DFT results

DFT-HSE06 run on B3NO6 (space group C2, monoclinic) finished: calculated minimum direct energy gap = 2.97 eV
DFT-HSE06 run on Zr5O2N4I4 (space group Pmm2, orthorhombic) finished: calculated minimum direct energy gap = 2.54 eV, calculated band gap in the presence of spin-orbit coupling = 2.27 eV
DFT-HSE06 run on NaAgCuAuS2 (space group I-4m2) finished: calculated minimum direct energy gap = 2.32 eV, ρ_calc = 6.27 g/cc
r2SCAN+U run on V3MoO6 (space group R3, rhombohedral) finished: calculated minimum direct energy gap = 0.84 eV
DFT-HSE06 run on orthorhombic FeGaO3 (space group Pna21) finished: calculated minimum direct energy gap = 3.85 eV [lab value: FeGaO3 (rhombohedral, R3c): band gap 2.26 eV (film, nanostructure, UV-vis absorption)]
DFT-HSE06 run on B2S3 (space group I213, cubic) finished: calculated minimum direct energy gap = 2.60 eV
DFT-r2SCAN run on Ga2O3 (space group I23, cubic), spin-paired calculation finished: calculated minimum direct energy gap = 2.42 eV [lab value: Ga2O3 (β, C2/m): smallest direct gap 4.9 eV (ARPES)]
DFT-HSE06 run on BeNiAlO4 (space group P21/c, monoclinic) finished: calculated minimum direct energy gap = 2.47 eV, ρ_calc = 4.52 g/cc, decomposition energy (negative if stable) = 71 meV/atom